In the lab, YVO4 (I41/amd) at ambient pressure shows a volume of 13.28 Å³/atom (diffraction). yttrium vanadate (YVO₄) [Cmmm] (at 7.5 GPa) was studied in MACE-MPA-0 (machine-learned potential), where its V/N equals 12 A^3/atom.
Within PET-OMat-S (machine-learned potential), AlB₄P₅ [Cm] is found to have a V/N of 13 A^3/atom.
Ir₂PtNiSi₄ [Pm] (+1.2% uniaxial strain along [100]) was studied in GGA-PBE, where its V/N equals 14 A^3/atom.
Within GGA-PBE, TiWO₅ [Pmn2₁] (+0.5% biaxial strain in the (001) plane) is found to have a V/N of 14 A^3/atom.
Within DFT-LDA, Ge₂VSbTe₅ [P3m1] is found to have a V/N of 27 A^3/atom.
Within PET-OMAD-S (machine-learned potential), RhCu [Cmmm] (at 12 GPa) is found to have a V/N of 12 A^3/atom.
When unstrained Ga (Cmcm) is measured, the volume is 18.63 Å³/atom (220 K, diffraction). Ga [I-43d] (+1.6% uniaxial strain along [111]) was studied in PET-OMat-S (machine-learned potential), where its V/N equals 19 A^3/atom.
FeZnPBr [Pm] (-0.8% biaxial strain in the (100) plane) was studied in GGA-PBE, where its V/N equals 19 A^3/atom.
Ti₂TaVSi₄ [Pmmm] (+0.75% uniaxial strain along [010]) was studied in GGA-PBEsol, where its V/N equals 14 A^3/atom.
In experiments on HgSO4 (Pmn21) at ambient pressure, the volume is 12.59 Å³/atom (diffraction). mercury(II) sulfate (HgSO₄) [F4̄3m] (at 2 GPa) was studied in PET-MAD-S 1.6+D3(BJ) (machine-learned potential), where its V/N equals 24 A^3/atom.
rubidium cadmium tribromide (RbCdBr₃) [Pm3̄m] was studied in r2SCAN meta-GGA, where its V/N equals 33 A^3/atom.
Within PET-OMAD-S+D3(BJ) (machine-learned potential), NaLaHf₂O₆ [P4/mmm] (at 9 GPa) is found to have a V/N of 13 A^3/atom.
In experiments on Mo (Im-3m), the volume is 15.58 Å³/atom (diffraction). molybdenum (Mo) [Fm3̄m] was studied in GGA-PBEsol, where its V/N equals 16 A^3/atom.
Within rVV10, WMo₃Te₈ [P6̄m2] (-3% uniaxial strain along [11-20]) is found to have a V/N of 26 A^3/atom.
Within SevenNet-l3i5 (machine-learned potential), Ag₂GaAlO₄ [P3̄m1] is found to have a V/N of 12 A^3/atom.
Within PET-MAD-S 1.6 (machine-learned potential), K₂BrCl [P4/mmm] is found to have a V/N of 29 A^3/atom.